Computed values

[DFT-PBE] NbTi3 (Pm-3m, No. 221): unit-cell edge length a = 4.129 Å, volumetric mass density = 5.578 g/cm³, mean nearest-neighbour (NN) spacing = 2.920 Å, closest interatomic contact involving niobium = 2.920 Å
[PET-OMAD-S (machine-learned potential)] MgN2Si (R3m, No. 160) (remark: without LO-TO splitting): maximum zone-center phonon frequency (no LO-TO splitting) = 1029 cm-1 [lab value: MgN2Si (wurtzite-derived orthorhombic, Pna21): highest zone-centre phonon 1026 cm⁻¹ (powder, Raman)]
[DFT-PBE] GaLaO3 (Imma, No. 74): V/N = 12.2 Å³/atom [lab value: GaLaO3 (Pnma): volume 11.74 Å³/atom (diffraction)]
[GFN1-xTB (tight binding)] zinc-blende AgI: V/N = 36.0 Å³/atom [lab value: volume 34.31 Å³/atom (diffraction)]
[DFT-PBE] Al2As6Ga3In (P3m1, No. 156): E_f = -0.36 eV per atom
[DFT-PBE] LuNbO8Si2 (I-4m2, No. 119), +1.2% (100) biaxial strain: V/N = 11.3 Å³/atom
[r2SCAN+rVV10] cubic LaAlO3 (Pm-3m): V/N = 10.8 Å³/atom [lab value: volume 11.11 Å³/atom (diffraction)]
[MACE-MPA-0 (machine-learned potential)] PbCdSnH2 (P3m1): lowest q = 0 optical phonon frequency ν_opt (minus sign if imaginary) = -271.4 cm-1
[PET-OMAD-S (machine-learned potential)] AgNaSc2Te4 (P4/mmm, No. 123): bulk modulus B = 55 GPa
[DFT-HSE06] γ-CuI (F-43m, No. 216), Pc starting geometry: theoretical bandgap energy = 2.70 eV [lab value: band gap 3.1 eV (zincblende)]
[Vashishta (force field)] O2Si (P1, No. 1), -3.6% (001) biaxial strain: strain energy = 7.299 meV per atom, half-trace of the in-plane stress tensor (compression negative) = -1.990 GPa
[DFT (LDA)] Os2CdZn4Ga (R-3m), at 8 GPa: V/N = 13.3 Å³/atom
[PET-MAD-S 1.6 (machine-learned potential)] TlAlAs2 (P4/mmm): lowest q = 0 optical phonon frequency ν_opt (minus sign if imaginary) = 32.54 cm-1
[PET-OMAD-S (machine-learned potential)] Bi2GeTe4, 2D slab, biaxial strain ε∥ = -0.5%: strain energy = 0.322 meV per atom, mean in-plane stress (σxx + σyy)/2 (negative in compression) = -0.462 N/m
[DFT-PBEsol] SnSeTe, sheet, +2.4% biaxial strain in its plane: lowest q = 0 optical phonon frequency ν_opt (minus sign if imaginary) = 79.51 cm-1
[rigid-ion Morse (force field)] rutile GeO2 (P4_2/mnm, No. 136): lowest q = 0 optical phonon frequency ν_opt (minus sign if imaginary) = 217.8 cm-1
[SevenNet-l3i5 (machine-learned potential)] BaSrTa2O6 (P4/mmm): E_f = -2.87 eV per atom
[DFT (LDA)] ordered WS0.25Se1.75 (P3m1, No. 156), +0.8% (0001) biaxial strain: theoretical min. direct gap = 0.944 eV
[RPBE] CoAg (P-6m2): theoretical bandgap energy = 0.00 eV
[DFT-PBEsol] GePt4V (P-6m2, No. 187), -1.2% (0001) biaxial strain: density of states within about 0.2 eV of the Fermi energy = 0.915 states/eV per atom, spin polarization P close to the Fermi level = 35.62 %, largest atomic spin magnetic moment = 0.961 μ_B, strain energy = 5.987 meV per atom, half-trace of the in-plane stress tensor (compression negative) = -5.239 GPa
[DFT-PBE] CaZnCl4, sheet, +1.5% biaxial strain in its plane: mean nearest-neighbour (NN) spacing = 2.555 Å, thickness d from the bottommost to the topmost atom = 2.772 Å, smallest first-neighbour distance of chlorine = 2.479 Å, maximum first-shell Cl–neighbour separation r_max = 2.766 Å
[PBE+rVV10L] fcc Cu: density of states within about 0.2 eV of the Fermi energy = 0.303 states/eV per atom, mean Fermi velocity ⟨vF⟩ = 10.88 10⁵ m/s, VRH shear modulus G = 53.05 GPa, aggregate Young's modulus Y (VRH) = 141.9 GPa, C11 = 182.2 GPa, C12 = 127.7 GPa [lab value: shear modulus 44 GPa (fcc), Young's modulus 125 GPa (annealed), C11 168.4 GPa (cubic, single crystal, 298 K), C12 122.5 GPa (fcc, single crystal, listed beside 0 K calculations)]
[DFT-PBEsol] CSi (P-3m1, No. 164): V/N = 10.6 Å³/atom [lab value: CSi (27-layer polytype, R3m): volume 10.34 Å³/atom (diffraction)]
[MACE-MPA-0 (machine-learned potential)] Ba2TiPbO6 (Amm2): V/N = 15.3 Å³/atom